First-principles data

| Compound | Space group | System | Method | Volume per atom [Å³ per atom] | observed |
|---|---|---|---|---|---|
| trigonal SrCaAu2Ga2 | No. 164 | - | WC | 23 | - |
| InGa2Al3Sb6 | P3m1 | at 2 GPa | BEEF-vdW | 30 | - |
| tetragonal Mg2Y2HgAu3 | No. 107 | - | r2SCAN meta-GGA | 21 | - |
| MoPt2-type VPt2 | No. 71 | (001) in-plane biaxial strain of +1% | MEAM (force field) | 15 | unstrained VPt2 (Immm): volume = 14.39 Å³/atom (diffraction) |
| beta-GaS | - | - | HSE06+D3(BJ) | 21 | volume = 21.57 Å³/atom (diffraction) |
| cubic V3W5 | No. 229 | - | PET-OMAD-S (machine-learned potential) | 15 | - |
| trigonal ordered In0.5Ga0.5Sb | No. 156 | - | r2SCAN meta-GGA | 32 | - |
| spinel MgSc2Se4 | - | - | MACE-MPA-0 (machine-learned potential) | 26 | - |
| rhombohedral Ga2Al3PN4 | No. 160 | - | HISS | 12 | - |
| Hf2RuRh | Fm-3m | - | r2SCAN meta-GGA | 17 | - |
| tetragonal Sr2SeH2 | No. 139 | - | r²SCAN-L | 20 | - |
| Ba6HfO8 | Fm-3m | - | r²SCAN+rVV10 | 21 | - |
| tetragonal Pd3Al | No. 127 | - | vdW-DF3-opt2 | 15 | - |
| cubic ZrNbCr4 | No. 216 | - | MS-B86bl | 14 | - |
| tetragonal CsRbGeBr2Cl2 | No. 107 | - | HSE06 hybrid DFT | 37 | - |
| tetragonal LaAgTe | No. 129 | - | r2SCAN meta-GGA | 30 | - |